DFT results

formula & space group & system & expt. & theory & remark & result \\
\hline
Cr₃V₁₆O₁₈F₂ & P1̄, no. 2 & - & - & r2SCAN+U & - & magnetic moment 0.10 Bohr magnetons per atom \\
TlBiFeO3Cl & P4/nmm & - & - & r2SCAN+U & - & density 7.43 g/cc; energy relative to the most stable decomposition products 88 meV atom⁻¹ \\
VB₄N₄ & P6₃/mmc, no. 194 & - & - & DFT-r2SCAN & - & magnetic moment 0.00 Bohr magnetons per atom \\
LiYSe2 & P3m1 & - & - & DFT-r2SCAN & - & density 4.16 g/cc; energy relative to the most stable decomposition products 21 meV atom⁻¹; crystal binding energy relative to isolated atoms 4.63 eV per atom \\
LiNiP & P4/nmm, no. 129 & - & - & DFT-r2SCAN & - & formation energy per atom -0.65 eV per atom \\
GdB₉ & P4/mmm, no. 123 & - & - & DFT-r2SCAN & - & density 4.01 g/cc; energy relative to the most stable decomposition products 40 meV atom⁻¹; crystal binding energy relative to isolated atoms 6.28 eV per atom; total density of states (TDOS) at EF 0.04 per eV per atom \\
FeSbO₄ (iron antimonate) & I4₁md, no. 109 & - & - & DFT-HSE06 & - & formation energy per atom -1.55 eV per atom \\
Mn₅VO₈ & C2/m, no. 12 & - & - & r2SCAN+U & the magnetic order is undecided & magnetic moment 0.14 Bohr magnetons per atom \\
vacancy-ordered double perovskite cesium platinum iodide & - & - & optical gap = 1.3 eV (powder, UV-vis-NIR with integrating sphere) & DFT-HSE06 & - & computed band-gap energy 1.09 eV \\
YScO3 & R3c & - & - & diffusion Monte Carlo on cohesion (with LDA's fixed nodes) & - & DMC cohesive energy 7.23 eV per atom \\
CrSbO₄ (chromium antimonate) & I4₁md, no. 109 & - & - & PBE+U & - & magnetic moment 0.00 Bohr magnetons per atom \\
Mn₂O(CN₂) & C2, no. 5 & - & - & DFT-r2SCAN & - & energy relative to the most stable decomposition products 67 meV atom⁻¹ \\
Pa₆Ni₁₆Si₇ & Fm3̄m, no. 225 & - & - & DFT-r2SCAN & - & computed band-gap energy 0.00 eV \\
Rb₂CaFeF₆ & Immm, no. 71 & start: r²SCAN & - & G0W0@r2SCAN & - & fundamental gap from single-shot GW on top of r²SCAN 4.92 eV; spin-conserving Eg^dir (G0W0/r²SCAN) 5.21 eV; CBM exchange splitting ΔEex (G₀W₀/r²SCAN) 0.18 eV; exchange splitting of the valence band maximum from G₀W₀ on top of r²SCAN 2.21 eV \\
NdThOs₃Si₃ & P4/nmm, no. 129 & non-spin-polarized & - & DFT-r2SCAN & - & formation energy per atom -0.77 eV per atom \\
Si₂O₃ClF & P3, no. 143 & - & - & r2SCAN+rVV10 & - & density 2.03 g/cc; energy relative to the most stable decomposition products 30 meV atom⁻¹; crystal binding energy relative to isolated atoms 5.72 eV per atom \\
EuHfSbO6 & P312 & U: 5, valence: 3 & - & r2SCAN+U, with Eu³⁺ and U = 5 eV & - & energy position of the topmost occupied 4f state from r²SCAN+U -3.7 eV; lowest empty 4f level in r2SCAN+U 2.1 eV \\
AlBO3 & Cc & - & - & DFT-r2SCAN & - & computed band-gap energy 6.34 eV \\
Ir3Sb2Te4 & P21/c & - & - & DFT-HSE06 & - & computed band-gap energy 0.00 eV \\
UMo₂B₆ & Immm, no. 71 & - & - & DFT-r2SCAN & - & atomic volume 10.3 Å³ per atom \\
BaMg₃Se₄ & P3̄m1, no. 164 & - & - & DFT-r2SCAN & - & atomic volume 23.9 Å³ per atom \\
Ta4MoC5 & I4/m & compare: mixture & - & PBE against the same mixture & - & PBE energy relative to the mixture of competing phases 56 meV atom⁻¹ \\
NaMg₃AlS₅ & Cm, no. 8 & - & - & r2SCAN+rVV10 & - & density 2.69 g/cc; energy relative to the most stable decomposition products 53 meV atom⁻¹; crystal binding energy relative to isolated atoms 4.10 eV per atom \\
Zn₂GaCr₃O₈ & R3̄m, no. 166 & - & - & DFT-r2SCAN & - & density 5.58 g/cc; energy relative to the most stable decomposition products 5 meV atom⁻¹; crystal binding energy relative to isolated atoms 4.99 eV per atom \\